DFT results

At the GGA-PBEsol level, PbSiAs2 (space group R3m, No. 160) shows a formation energy per atom of 0.27 eV atom⁻¹.
At the mBJ level, Zn5CdS3Se3 (space group Cm, No. 8) (-1.5% biaxial strain in the (001) plane) shows a calculated E_gap of 2.95 eV.
According to DFT-LDA, Zr2SrBaO6 (space group Amm2, No. 38) (-1% biaxial strain in the (001) plane) has a maximum first-shell bond length around zirconium of 2.098 Å and an out-of-plane strain normal to (001) of 0.835 %.
At the PET-MAD-S 1.6 (machine-learned potential) level, Pb2Sn8Se5Te5 (space group Cm) (-0.8% biaxial strain in the (001) plane) shows a cell volume per atom of 30.6 Å^3/atom.
According to HSE06@PBE, CdCaI4 (space group P2/m, No. 10) has a calculated direct band gap of 3.267 eV.
According to r²SCAN, Cd2ZnMgO4 (space group Cmc21, No. 36) (-3.6% biaxial strain in the (010) plane) has a cell volume per atom of 13.6 Å^3/atom.
At the DFT-LDA level, ZnTe (space group P6422, No. 181) (+2.25% biaxial strain in the (0001) plane, other dimensions held) shows a wavenumber of the lowest-lying optical phonon at the Brillouin zone centre (negative if imaginary) of 42.65 cm^-1.
At the GGA-PBEsol level, Ge5SiN8 (space group R-3m, No. 166) (remark: without LO-TO splitting) shows an ω_max(Γ) of 848 cm^-1.
At the GGA-PBE level, YLuO3 (space group P3m1, No. 156) shows a formation energy per atom of -3.49 eV atom⁻¹.
According to GGA-PBEsol, Al3Ga2CuO8 (space group P1, No. 1) (remark: doubtful: it includes the strain energy of another functional's geometry) has a formation energy per atom of -2.29 eV atom⁻¹.
At the WC level, AlFe2W (space group Fm-3m, No. 225) (remark: not the ground state) shows a D(E) averaged from about 0.2 eV below to about 0.2 eV above EF of 0.804 states/eV per atom, an average Fermi velocity of 1.850 10⁵ m/s, a spin polarisation in the vicinity of the Fermi level of 88.78 % and a largest atomic spin magnetic moment of 0.522 μB.
According to r²SCAN, Zr3HfSi4 (space group Pmm2, No. 25) (remark: doubtful: it includes the strain energy of another functional's geometry) has a formation energy per atom of -0.54 eV atom⁻¹.
At the PET-OMAD-S+D3(BJ) (machine-learned potential) level, Ta3N5 (space group Imm2, No. 44) (+1.5% biaxial strain in the (001) plane) shows a cell volume per atom of 11.3 Å^3/atom. When unstrained Ta3N5 (Cmcm) is measured, the volume is 12.73 Å³/atom (diffraction).
According to GGA-PBEsol, RuPbP2 (space group R3m, No. 160) (at 6 GPa) has a D(E) averaged from about 0.2 eV below to about 0.2 eV above EF of 0.595 states/eV per atom and an average Fermi velocity of 4.648 10⁵ m/s.
According to vdW-DF-C09, Ni3PtFe4 (space group C2/m, No. 12) (+2% biaxial strain in the (001) plane) has a D(E) averaged from about 0.2 eV below to about 0.2 eV above EF of 0.626 states/eV per atom, a spin polarisation in the vicinity of the Fermi level of -45.65 % and a largest atomic spin magnetic moment of 2.685 μB.
At the PET-OMat-S (machine-learned potential) level, CoRuAl2 (space group P4/mmm) (at 6 GPa) shows a cell volume per atom of 12.3 Å^3/atom.
At the vdW-DF-cx level, In (space group Im-3m, No. 229) shows a bulk modulus K of 38 GPa. Experimentally, In (I4/mmm) has a bulk modulus of 41.1 GPa (300 K).
According to GGA-PBEsol, MgSrSe2 (space group R-3m, No. 166) (-2.25% biaxial strain in the (0001) plane, other dimensions held) has a strain energy of 10.54 meV atom⁻¹ and an average of the two in-plane principal stresses (tension taken as positive) of -3.113 GPa.
At the SevenNet-l3i5 (machine-learned potential) level, NbCu (space group R-3m) (remark: without LO-TO splitting) shows an ω_max(Γ) of 175 cm^-1.
According to PBE+U, Mn4SrO6 (space group P-4m2, No. 115) has a lattice parameter along the a axis of 4.069 Å and a lattice constant c of 8.106 Å.
At the PET-OMat-S (machine-learned potential) level, HfTiS4 (space group I-4m2) (+1.5% biaxial strain in the (100) plane) shows a strain energy of 3.371 meV atom⁻¹ and an average of the two in-plane principal stresses (tension taken as positive) of 1.568 GPa.
According to GGA-PBE, a sheet of HfS2 (+2% uniaxial strain along a shortest lattice vector) has an ionization energy of 6.41 eV.
According to PBE+D3(BJ), SiSe2 (space group P-3m1, No. 164) has a density ρ of 4.918 g/cm^3, a mean NN distance of 2.466 Å, a lattice parameter along the a axis of 3.473 Å, a lattice constant c of 6.012 Å and a closest interatomic contact involving silicon of 2.466 Å. In the lab, SiSe2 (phase not stated) shows a density of 3.665 g/cm³.
At the DFT-LDA level, AlInO3 (space group R3m, No. 160) shows a cell volume per atom of 10.7 Å^3/atom.
At the PET-OMAD-S (machine-learned potential) level, CaFCl (space group P63/mmc, No. 194) (+1.5% uniaxial strain along [1-100], other dimensions held) shows a strain energy of 1.351 meV atom⁻¹ and an applied uniaxial stress (σ > 0 for tension) of 1.621 GPa.
At the GGA-PBEsol level, YLaNa2O4 (space group C2/m, No. 12) (-2% uniaxial strain along [100]) shows a conduction-band effective mass of 0.45 m_e.
According to PBE0@PBE, AlAs (-1.5% biaxial strain in the (001) plane) has a calculated direct band gap of 3.283 eV. Experiment gives unstrained AlAs (zincblende, F-43m) a smallest direct gap of 3.1 eV (low temperature).
According to GGA-PBE, TaBiC2 (space group P63mc, No. 186) (on the lattice of BiVC2) has a calculated E_gap of 0.67 eV.
At the GGA-PBEsol level, NbO2 (space group I41/amd, No. 141) shows a D(E) averaged from about 0.2 eV below to about 0.2 eV above EF of 0.246 states/eV per atom and a structural energy difference relative to the C2/m form of -15.90 meV atom⁻¹.
According to r²SCAN, hcp Ni (remark: doubtful: it includes the strain energy of another functional's geometry) has an energy relative to fcc of 43.05 meV atom⁻¹.
According to GGA-PBE, Al4Ag (space group P-6m2, No. 187) (-2% biaxial strain in the (11-20) plane) has a D(E) averaged from about 0.2 eV below to about 0.2 eV above EF of 0.375 states/eV per atom.
According to r²SCAN, a two-dimensional crystal of Sb2SeTe2 (+1% uniaxial strain along a shortest lattice vector) has an ionization energy of 5.22 eV.